First-principles data

ordered Ta₀.₅Nb₂.₅In (I4/mmm) | r2SCAN | volume: 18.8 A^3/atom
HfRh2Al (Fm-3m) | OFR2 | formation energy: -1.01 eV atom⁻¹
Cs2AuBr (R3m) | SCAN+rVV10 | volume: 46.2 A^3/atom
HfZrMoRh (P4mm), pressure: 9 GPa | PBEsol | computed Eg: 0.00 eV
BaMgBiF (P4/nmm), biaxial ε∥ = +1%, (001) plane | PBEsol | volume: 26.3 A^3/atom
TiAuGa (F-43m) | HSE06 | polycrystalline Poisson's ratio ν (Hill average): 0.323 | longitudinal sound velocity vl (polycrystalline): 4.665 km s⁻¹ | aggregate shear-wave velocity VS: 2.387 km s⁻¹ | Debye temperature derived from elastic moduli: 301.7 K
CdSnGeZnO₄ (Pm) | r2SCAN | εs: 16.6
RbAgSe (P6₃/mmc) | GW (G0W0 from HSE06) | computed minimum vertical band gap: 1.261 eV
Ge₃TiO₈ (Pmmm), keeping the Ge₃SiO₈ lattice | r2SCAN | mean nearest-neighbor separation: 1.851 angstrom | average Ti-site bond length (6 nearest neighbors): 1.893 angstrom
β-Sn, uniaxial strain ε = +1% along [100] | GFN1-xTB (tight binding) (remark: doubtful; without LO-TO splitting) | highest phonon wavenumber at q = 0 (without LO–TO splitting): 253 cm⁻¹; vs experiment: unstrained Sn (beta-Sn, body-centred tetragonal, I41/amd): highest zone-centre phonon 125.1 cm⁻¹ (300 K, Raman scattering)
Ag₂SrCdCl₆ (R3) | PBEsol | formation energy: -1.26 eV atom⁻¹
YN (P6₃/mmc) | r²SCAN0 | computed minimum vertical band gap: 2.972 eV; vs experiment: YN (Fm-3m): smallest direct gap 1.45 eV (powder, optical absorption edge)
Ni₂SiO₄ (Fd3̄m) | PET-OMat-S (machine-learned potential) (remark: without LO-TO splitting) | highest phonon wavenumber at q = 0 (without LO–TO splitting): 806 cm⁻¹; vs experiment: highest zone-centre phonon 849 cm⁻¹ (spinel, Raman)
PbTe (P2₁/m), pressure: 1.5 GPa | PBEsol | volume: 32.4 A^3/atom; vs experiment: PbTe (Fm-3m) at ambient pressure: volume 33.61 Å³/atom (298 K, diffraction)
CsTlCu₂Br₄ (I222) | r2SCAN | orientationally averaged effective hole mass (harmonic average): 2.651 m0 | highest zone-center phonon frequency of the computed cell: 301.2 cm⁻¹
Mo₂PtNi (Pmm2) | rSCAN (remark: doubtful: it includes the strain energy of another functional's geometry) | formation energy: -0.15 eV atom⁻¹
Mo₆As₅P (P6̄2m) | MS0 | formation energy: -0.29 eV atom⁻¹
NbGeP (P4/nmm) | PET-MAD-S 1.6 (machine-learned potential) (remark: without LO-TO splitting) | highest phonon wavenumber at q = 0 (without LO–TO splitting): 325 cm⁻¹
zircon-type GdVO₄ | PBEsol+SOC | maximum local spin moment: 6.742 Bohr magnetons | max. abs. orbital moment on a single atom: 0.013 Bohr magnetons
NaCuHgSnSSe₃ (P1) | r2SCAN | average distance from Cu to its 4 nearest neighbors: 2.386 angstrom
Ti₂GeN (R3̄m) | MS-PBEl | formation energy: -1.11 eV atom⁻¹
NaSrIrH₆ (P3m1) | r2SCAN | lowest optical phonon frequency at Γ (imaginary shown as negative): 90.01 cm⁻¹ | average high-frequency dielectric constant: 3.798 | mean long-wavelength refractive index: 1.949 | signed birefringence (nε − nω): -0.106
TaMo₈ (I4/mmm), pressure: 3 GPa | PBEsol | volume: 15.4 A^3/atom
Cs₃AgTe (P6₃/m), uniaxial strain ε = -1.5% along [0001] | r²SCAN-L (remark: doubtful) | DOS near EF (about ±0.2 eV): 0.388 states/eV per atom